anisotropic Eliashberg theory in r2SCAN run on Zr₂CS (R3̄m, no. 166), spin-orbit: if heavy finished: superconducting transition temperature from anisotropic Eliashberg theory in r2SCAN, including any correction for spin-orbit coupling = 0.3 K
r2SCAN+rVV10 run on ZnSnBi₂ (I4̄2d, no. 122) finished: magnetic moment per atom = 0.00 μ_B/atom
r2SCANh run on Sr₆Y₂Al₄O₁₅ (C2, no. 5) finished: formation enthalpy = -3.36 eV per atom
r2SCAN with independent particles and HSE06's gap run on CuNpSe₂ (P2₁/c, no. 14) finished: spread of the absorption onset energy E_onset between polarisations = 0.11 eV, high-frequency dielectric constant ε_∞ in the independent-particle approximation = 10.03, theoretical maximum solar cell efficiency for a film 30 nm thick = 13.4 %, α(589 nm) = 20.99 per μm
rev-vdW-DF2 run on Ta₃Te₂ (I4/mmm, no. 139) finished: theoretical density = 11.86 g/cm^3, energy relative to competing phases = 4 meV atom⁻¹, Fermi-level density of states = 0.50 per eV per atom
r²SCAN run on Nb₃Re₂C (P4₁32, no. 213), (211) surface finished: surface energy per unit area = 2.68 J/m^2
r2SCAN, of the electrons alone, at long wavelengths run on InSe₂ (C2/m, no. 12) finished: birefringence = 0.223, optical index n = 3.041
r2SCAN+U run on CuNiV₄O₁₂ (P1̄, no. 2) finished: theoretical density = 4.30 g/cm^3, energy relative to competing phases = 10 meV atom⁻¹
HSE run on defect chalcopyrite Hg2SnSe4 (I-4) finished: magnetic moment per atom = 0.00 μ_B/atom
r2SCAN+rVV10 run on ZrSiTe (P4/nmm, no. 129) finished: bulk modulus = 53 GPa [lab value: bulk modulus = 40.9 GPa (single crystal, high-pressure single-crystal X-ray diffraction)]
r2SCAN+rVV10 run on Cs₂S₃ (Cmc2₁, no. 36), (221) surface finished: surface energy per unit area = 0.27 J/m^2
r²SCAN run on monoclinic LaTaO₄ (P2₁/c, no. 14) finished: calculated bandgap energy = 3.97 eV
optB86b-vdW run on Ca₃SnSe₄ (P4/mmm, no. 123) finished: theoretical density = 4.40 g/cm^3, energy relative to competing phases = 11 meV atom⁻¹
r²SCAN run on HfCoGa2 (I4mm) finished: calculated bandgap energy = 0.00 eV
r²SCAN run on SrPd₄Ga₆ (P6̄m2, no. 187), (112̄0) surface finished: surface energy per unit area = 0.99 J/m^2
HSE run on In₂SnS (I4̄2d, no. 122) finished: κ_lat (a axis, 300 K, HSE06 BTE) = 3.98 W/m-K, HSE06 phonon thermal conductivity in the b direction at room temperature from Boltzmann transport theory = 3.98 W/m-K, HSE06 κ_ph(300 K) along the crystallographic c axis from the Peierls–Boltzmann equation = 3.51 W/m-K, MFP below which phonons contribute 50% of κ_lat at room temperature (HSE06, BTE) = 76.2 nm, HSE06-BTE average κ_lat at room temperature with no isotope scattering = 3.85 W/m-K, fraction of the scattering of heat-carrying phonons arising from four-phonon (4ph) processes in an HSE06 Boltzmann transport calculation at room temperature = 17.0 %
TASK run on AgIn₃P₂Te₂ (P4̄m2, no. 115) finished: calculated smallest vertical gap minus fundamental gap at the TASK level = 0.00 eV
DD-r2SCANH run on Na₂SO₄ (Fd3̄m, no. 227) finished: calculated bandgap energy = 9.57 eV
isotropic Eliashberg theory in r2SCAN run on SrGa3Ge (I4mm) finished: T_c (isotropic Migdal–Eliashberg) = 0.7 K
r²SCAN run on Ca₅Pd₆Ge₆ (Im3̄m, no. 229) finished: theoretical density = 6.27 g/cm^3, energy relative to competing phases = -23 meV atom⁻¹, cohesive energy E_c = 4.26 eV per atom, Fermi-level density of states = 0.30 per eV per atom
r²SCAN run on CaAg₂O₄ (I4₁/a, no. 88) finished: bulk modulus = 111 GPa
r2SCANh run on Na₂Te₂O₇ (Imma, no. 74) finished: average volume per atom = 12.3 Å³ per atom
r²SCAN run on Pr₂ZnBi₄ (P4̄m2, no. 115) finished: theoretical density = 9.28 g/cm^3, energy relative to competing phases = 16 meV atom⁻¹, Fermi-level density of states = 0.31 per eV per atom
PBE0 run on MgTiF₆ (Fm3̄m, no. 225) finished: calculated minimum direct band gap = 7.74 eV, theoretical density = 2.71 g/cm^3, energy relative to competing phases = -73 meV atom⁻¹
G0W0 from r2SCAN run on Ga₂GeSe (I4̄2d, no. 122) finished: G₀W₀ valence-band complexity factor = 1.8, G0W0 hole effective mass along the lightest direction = 0.60 m_0, G0W0 hole effective mass along the heaviest direction = 0.62 m_0, assured hole Fermi-surface complexity factor N_v*K* at the G₀W₀ level = 1.8, assured DOS mass m_d* for holes from G₀W₀ = 0.89 m_0
HSE run on CdZn₂O₃ (Cc, no. 9) finished: formation enthalpy = -1.34 eV per atom
r2SCANh run on Li₇SbO₆ (R3, no. 146) finished: formation enthalpy = -2.01 eV per atom
r²SCAN run on Sr₂Ga₂TaSbO₁₀ (P1̄, no. 2) finished: bulk modulus = 113 GPa
G0W0 with spin-orbit coupling run on BaCa₂(AsO₄)₂ (R3̄, no. 148) finished: calculated bandgap energy = 7.09 eV
r²SCAN run on BaY₂Si₃O₁₀ (P2₁/m, no. 11) finished: average volume per atom = 13.6 Å³ per atom [lab value: volume = 13.51 Å³/atom (293 K, diffraction)]
r²SCAN run on CaCrO3 (Pnma) finished: theoretical density = 4.45 g/cm^3, energy relative to competing phases = 33 meV atom⁻¹, cohesive energy E_c = 5.50 eV per atom
r²SCAN run on Ni3Cu4Zn (C2/m) finished: bulk modulus = 179 GPa